Computed values

Calculations on Mg2PtRh (P4/mmm) with DFT-r2SCAN yield a ħω_p of 6.06 eV, an rms Fermi velocity ⟨v_F²⟩^(1/2) of 8.54 ×10⁵ m/s, a ρλ of 12.4 ×10⁻¹⁶ Ω m², a minimum plasma energy ħω_p of 5.91 eV, an ωp,max of 6.13 eV and a ρ × λ (best axis) of 11.7 ×10⁻¹⁶ Ω m².
Calculations on As2SeY3 (Immm) with DFT-r2SCAN yield a CIELAB lightness L* of 59, a colour parameter a* of 0.00, a yellowness (b*) of -7 and a CIELAB chroma C* of 7.
Calculations on P6Sr3Tm2U (C2/m) with r2SCAN+rVV10 yield a cell volume per atom of 24.7 Å3/atom.
With DFT-r2SCAN, we obtain for AuMg2PtSr (I4mm) a ħω_p of 5.43 eV, an rms Fermi velocity ⟨v_F²⟩^(1/2) of 8.08 ×10⁵ m/s, a ρλ of 14.7 ×10⁻¹⁶ Ω m², a minimum plasma energy ħω_p of 4.88 eV, an ωp,max of 6.38 eV and a ρ × λ (best axis) of 11.5 ×10⁻¹⁶ Ω m².
With DFT-r2SCAN, we obtain for NNb3Ta (P2/m) an EFG Vzz (Ta) of 13.6 ×10²¹ V/m², a η of the EFG at Ta of 0.53, a Ta NQCC (absolute value) of 1040 MHz, a highest NQR transition frequency for Ta of 216 MHz, an EFG Vzz (N) of -1.65 ×10²¹ V/m² and a η of the EFG at N of 0.67.
With DFT-r2SCAN, we obtain for AlMnRuTi (F-43m) an elastic stiffness constant C11 of 166 GPa, an elastic stiffness constant C12 of 119 GPa and an elastic stiffness constant C44 of 115 GPa.
Measurements on AgCrO2 (R-3m) find a volume of 11.90 Å³/atom (diffraction). With r2SCAN+U, we obtain for delafossite silver chromium dioxide a cell volume per atom of 12.0 Å3/atom.
Calculations on Cl8Cu2LiRb3 (C2/m) with r2SCAN+rVV10 yield a total magnetic moment per atom of 0.00 Bohr magnetons per atom.
Calculations on As2CoNaNi (I-4m2) with DFT-r2SCAN yield an enthalpy of formation of -0.35 eV per atom.
With DFT-r2SCAN, we obtain for Cu4La5Zn (P4/mmm) an ε″ (interband, 0.5 eV) of 43, an ε″ (interband, 0.75 eV) of 30, an ε″ (interband, 1 eV) of 21, an ε″ (interband, 1.25 eV) of 18, an ε″ (interband, 1.5 eV) of 17 and an ε″ (interband, 2 eV) of 17.
With DFT-r2SCAN, we obtain for BaSrZnGa (F-43m) a g(EF) of 0.89 per eV per atom.
With DFT-r2SCAN, we obtain for Tm4Mn4Sn7 (I4/mmm) (remark: 4f moments left out) a slope of ln(magnetic moment) vs. ln(volume) of 0.61 and a bulk modulus of 70.4 GPa.
With DFT-r2SCAN, we obtain for C15 GdMg2 a rigidity modulus of 23.5 GPa, a modulus of elasticity in tension of 59.4 GPa, a Poisson ratio of 0.27, a calculated density of 4.30 g cm⁻³, a bulk modulus of 42.4 GPa and a universal anisotropy index (5G_V/GR + KV/KR − 6) of 0.18.
Calculations on Ir2LaScZr (I-4m2) with DFT-r2SCAN yield a volume-specific absorption cross-section σ_abs/V of a small sphere in H₂O (400–700 nm) of 14 μm²/μm³ and a volume-specific absorption cross-section σ_abs/V of a small sphere in H₂O (700–1350 nm) of 5.8 μm²/μm³.
With DFT-r2SCAN, we obtain for Cu2MgSi2 (I4/mmm) an elastic stiffness constant C11 of 150 GPa, an elastic stiffness constant C12 of 72.5 GPa, an elastic stiffness constant C13 of 88.8 GPa, an elastic stiffness constant C33 of 197 GPa, an elastic stiffness constant C44 of 26.5 GPa and an elastic stiffness constant C66 of 21.3 GPa.
Calculations on Ni3Sc2Zn2 (R-3m) with DFT-r2SCAN yield a scandium 3d density of states at the Fermi energy per eV per scandium atom of 0.56, a nickel 3d density of states at the Fermi energy per eV per nickel atom of 0.33 and a zinc 3d density of states at the Fermi energy per eV per zinc atom of 0.009.